Calculated properties

Compound & Symmetry & Case & Theory & Remark & Result & experimental value \\
\hline
FePtNi$_{2}$ & P$\bar{3}$m1 & - & GGA-PBE & - & Drude plasma frequency for light polarized along c 4.540 eV; bulk resistivity × MFP, directional mean 6.521 10⁻¹⁶ Ω m²; ρλ figure of merit for basal-plane transport 5.388 10⁻¹⁶ Ω m²; ρ$_{0}$ × λ (∥ c) 11.25 10⁻¹⁶ Ω m² & - \\
TiCoNiAl & P4mm & - & GGA-PBE & - & Drude plasma frequency for light polarized along c 3.686 eV; bulk resistivity × MFP, directional mean 11.43 10⁻¹⁶ Ω m²; ρλ figure of merit for basal-plane transport 11.40 10⁻¹⁶ Ω m²; ρ$_{0}$ × λ (∥ c) 11.49 10⁻¹⁶ Ω m² & - \\
FeCoPt$_{2}$ & I$\bar{4}$m2 & lattice parameters set to FeCoNi$_{2}$ values & GGA-PBE & - & Drude plasma frequency for light polarized along c 5.867 eV; bulk resistivity × MFP, directional mean 6.199 10⁻¹⁶ Ω m²; ρλ figure of merit for basal-plane transport 6.662 10⁻¹⁶ Ω m²; ρ$_{0}$ × λ (∥ c) 5.441 10⁻¹⁶ Ω m² & - \\
L10 iron platinum & P4/mmm & - & GGA-PBE & - & Drude plasma frequency for light polarized along c 6.003 eV; bulk resistivity × MFP, directional mean 7.769 10⁻¹⁶ Ω m²; ρλ figure of merit for basal-plane transport 6.890 10⁻¹⁶ Ω m²; ρ$_{0}$ × λ (∥ c) 10.43 10⁻¹⁶ Ω m² & - \\
L10 CoPt & P4/mmm & - & GGA-PBEsol & - & Drude plasma frequency for light polarized along c 6.612 eV; bulk resistivity × MFP, directional mean 5.817 10⁻¹⁶ Ω m²; ρλ figure of merit for basal-plane transport 5.442 10⁻¹⁶ Ω m²; ρ$_{0}$ × λ (∥ c) 6.747 10⁻¹⁶ Ω m² & - \\
Fe$_{2}$PtPd & I4/mmm & - & GGA-PBE & - & Drude plasma frequency for light polarized along c 5.744 eV; bulk resistivity × MFP, directional mean 8.508 10⁻¹⁶ Ω m²; ρλ figure of merit for basal-plane transport 7.631 10⁻¹⁶ Ω m²; ρ$_{0}$ × λ (∥ c) 11.04 10⁻¹⁶ Ω m² & - \\
CoNi2Ru & P3m1 & - & GGA-PBEsol & - & Drude plasma frequency for light polarized along c 4.734 eV; bulk resistivity × MFP, directional mean 6.101 10⁻¹⁶ Ω m²; ρλ figure of merit for basal-plane transport 5.364 10⁻¹⁶ Ω m²; ρ$_{0}$ × λ (∥ c) 8.411 10⁻¹⁶ Ω m² & - \\
FeCu & I41/amd & - & GGA-PBE & - & Drude plasma frequency for light polarized along c 6.060 eV; bulk resistivity × MFP, directional mean 8.117 10⁻¹⁶ Ω m²; ρλ figure of merit for basal-plane transport 9.545 10⁻¹⁶ Ω m²; ρ$_{0}$ × λ (∥ c) 6.248 10⁻¹⁶ Ω m² & - \\
MnS$_{2}$ (manganese disulphide) & R$\bar{3}$m & - & rev-vdW-DF2 & - & Drude plasma frequency for light polarized along c 0.865 eV; bulk resistivity × MFP, directional mean 30.00 10⁻¹⁶ Ω m²; ρλ figure of merit for basal-plane transport 21.38 10⁻¹⁶ Ω m²; ρ$_{0}$ × λ (∥ c) 155.4 10⁻¹⁶ Ω m² & - \\
CoS & P4/nmm & - & PBE+D3(BJ) & - & Drude plasma frequency for light polarized along c 1.653 eV; bulk resistivity × MFP, directional mean 11.01 10⁻¹⁶ Ω m²; ρλ figure of merit for basal-plane transport 7.802 10⁻¹⁶ Ω m²; ρ$_{0}$ × λ (∥ c) 62.32 10⁻¹⁶ Ω m² & - \\
ZrWSe$_{3}$Te & P3m1 & - & PBE+D3(BJ) & doubtful & Drude plasma frequency for light polarized along c 0.140 eV; ρ$_{0}$ × λ (∥ c) 8380 10⁻¹⁶ Ω m² & - \\
CoNiSn$_{2}$ & P4/mmm & - & GGA-PBE & - & Drude plasma frequency for light polarized along c 4.653 eV; bulk resistivity × MFP, directional mean 11.59 10⁻¹⁶ Ω m²; ρλ figure of merit for basal-plane transport 12.39 10⁻¹⁶ Ω m²; ρ$_{0}$ × λ (∥ c) 10.25 10⁻¹⁶ Ω m² & - \\
WCrN2 & P3m1 & on the lattice of WMoN2 & GGA-PBE & - & Drude plasma frequency for light polarized along c 1.363 eV; bulk resistivity × MFP, directional mean 23.51 10⁻¹⁶ Ω m²; ρλ figure of merit for basal-plane transport 17.28 10⁻¹⁶ Ω m²; ρ$_{0}$ × λ (∥ c) 84.38 10⁻¹⁶ Ω m² & - \\
1T-titanium(IV) selenide & - & - & PBE+D3(BJ) & doubtful & Drude plasma frequency for light polarized along c 2.094 eV & plasma energy 0.992 eV (single crystal, in the basal plane, 300 K, Drude-Lorentz fit to infrared reflectance) \\
CoRuCu & I4mm & - & GGA-PBE & - & Drude plasma frequency for light polarized along c 4.259 eV; bulk resistivity × MFP, directional mean 6.606 10⁻¹⁶ Ω m²; ρλ figure of merit for basal-plane transport 5.689 10⁻¹⁶ Ω m²; ρ$_{0}$ × λ (∥ c) 9.751 10⁻¹⁶ Ω m² & - \\
MnCo$_{3}$ & P4/mmm & - & GGA-PBEsol & - & Drude plasma frequency for light polarized along c 4.027 eV; bulk resistivity × MFP, directional mean 8.466 10⁻¹⁶ Ω m²; ρλ figure of merit for basal-plane transport 7.124 10⁻¹⁶ Ω m²; ρ$_{0}$ × λ (∥ c) 13.59 10⁻¹⁶ Ω m² & - \\
NiRhCo$_{2}$ & R$\bar{3}$m & lattice parameters set to IrRhCo$_{2}$ values & GGA-PBE & - & Drude plasma frequency for light polarized along c 5.287 eV; bulk resistivity × MFP, directional mean 5.875 10⁻¹⁶ Ω m²; ρλ figure of merit for basal-plane transport 5.239 10⁻¹⁶ Ω m²; ρ$_{0}$ × λ (∥ c) 7.755 10⁻¹⁶ Ω m² & - \\
AlCu & P6$_{3}$/mmc & - & GGA-PBE & doubtful & Drude plasma frequency for light polarized along c 8.497 eV & - \\
NiPd & R-3m & on the lattice of NiCu & GGA-PBEsol & doubtful & Drude plasma frequency for light polarized along c 7.626 eV & - \\
FeCo$_{2}$Ni & P4mm & - & GGA-PBE & - & Drude plasma frequency for light polarized along c 5.567 eV; bulk resistivity × MFP, directional mean 7.228 10⁻¹⁶ Ω m²; ρλ figure of merit for basal-plane transport 6.261 10⁻¹⁶ Ω m²; ρ$_{0}$ × λ (∥ c) 10.46 10⁻¹⁶ Ω m² & - \\
CoRhNiAl$_{3}$ & P4mm & lattice parameters set to IrRhNiAl$_{3}$ values & GGA-PBEsol & doubtful & Drude plasma frequency for light polarized along c 4.315 eV & - \\
MnFeCoNi & P3m1 & lattice parameters set to MnFePdNi values & GGA-PBEsol & doubtful & Drude plasma frequency for light polarized along c 3.929 eV; bulk resistivity × MFP, directional mean 6.309 10⁻¹⁶ Ω m²; ρλ figure of merit for basal-plane transport 6.039 10⁻¹⁶ Ω m²; ρ$_{0}$ × λ (∥ c) 6.929 10⁻¹⁶ Ω m² & - \\
CoCu & P3m1 & - & GGA-PBEsol & - & Drude plasma frequency for light polarized along c 5.432 eV; bulk resistivity × MFP, directional mean 7.910 10⁻¹⁶ Ω m²; ρλ figure of merit for basal-plane transport 6.737 10⁻¹⁶ Ω m²; ρ$_{0}$ × λ (∥ c) 12.13 10⁻¹⁶ Ω m² & - \\
TiCrC & R3m & lattice parameters set to TiMoC values & GGA-PBE & - & Drude plasma frequency for light polarized along c 3.040 eV; bulk resistivity × MFP, directional mean 12.30 10⁻¹⁶ Ω m²; ρλ figure of merit for basal-plane transport 11.45 10⁻¹⁶ Ω m²; ρ$_{0}$ × λ (∥ c) 14.46 10⁻¹⁶ Ω m² & - \\
Co2NiIn & I4/mmm & - & GGA-PBEsol & - & Drude plasma frequency for light polarized along c 5.775 eV; bulk resistivity × MFP, directional mean 7.632 10⁻¹⁶ Ω m²; ρλ figure of merit for basal-plane transport 7.167 10⁻¹⁶ Ω m²; ρ$_{0}$ × λ (∥ c) 8.770 10⁻¹⁶ Ω m² & - \\
FeNi & P4/mmm & on the lattice of FePd & GGA-PBE & - & Drude plasma frequency for light polarized along c 6.053 eV; bulk resistivity × MFP, directional mean 7.453 10⁻¹⁶ Ω m²; ρλ figure of merit for basal-plane transport 7.100 10⁻¹⁶ Ω m²; ρ$_{0}$ × λ (∥ c) 8.278 10⁻¹⁶ Ω m² & - \\
RuCo$_{2}$Ni & P3m1 & - & GGA-PBEsol & - & Drude plasma frequency for light polarized along c 4.729 eV; bulk resistivity × MFP, directional mean 6.210 10⁻¹⁶ Ω m²; ρλ figure of merit for basal-plane transport 5.759 10⁻¹⁶ Ω m²; ρ$_{0}$ × λ (∥ c) 7.364 10⁻¹⁶ Ω m² & - \\
AuPdNi$_{2}$ & I$\bar{4}$m2 & - & GGA-PBEsol & - & Drude plasma frequency for light polarized along c 5.255 eV; bulk resistivity × MFP, directional mean 6.539 10⁻¹⁶ Ω m²; ρλ figure of merit for basal-plane transport 6.356 10⁻¹⁶ Ω m²; ρ$_{0}$ × λ (∥ c) 6.937 10⁻¹⁶ Ω m² & - \\
FePt$_{2}$Ni & P4/mmm & at 4.5 GPa & GGA-PBE & - & Drude plasma frequency for light polarized along c 5.716 eV; bulk resistivity × MFP, directional mean 8.193 10⁻¹⁶ Ω m²; ρλ figure of merit for basal-plane transport 7.899 10⁻¹⁶ Ω m²; ρ$_{0}$ × λ (∥ c) 8.853 10⁻¹⁶ Ω m² & - \\
CoRu2Ni & P-6m2 & on the lattice of MoRu2Ni & GGA-PBE & - & Drude plasma frequency for light polarized along c 3.749 eV; bulk resistivity × MFP, directional mean 6.950 10⁻¹⁶ Ω m²; ρλ figure of merit for basal-plane transport 5.694 10⁻¹⁶ Ω m²; ρ$_{0}$ × λ (∥ c) 12.43 10⁻¹⁶ Ω m² & - \\
CoFe & P4/nmm & - & GGA-PBEsol & - & Drude plasma frequency for light polarized along c 5.369 eV; bulk resistivity × MFP, directional mean 7.160 10⁻¹⁶ Ω m²; ρλ figure of merit for basal-plane transport 6.040 10⁻¹⁶ Ω m²; ρ$_{0}$ × λ (∥ c) 11.38 10⁻¹⁶ Ω m² & - \\
AlB2-type chromium diboride & - & at 16 GPa & GGA-PBE & - & Drude plasma frequency for light polarized along c 6.322 eV; bulk resistivity × MFP, directional mean 6.099 10⁻¹⁶ Ω m²; ρλ figure of merit for basal-plane transport 7.008 10⁻¹⁶ Ω m²; ρ$_{0}$ × λ (∥ c) 4.843 10⁻¹⁶ Ω m² & - \\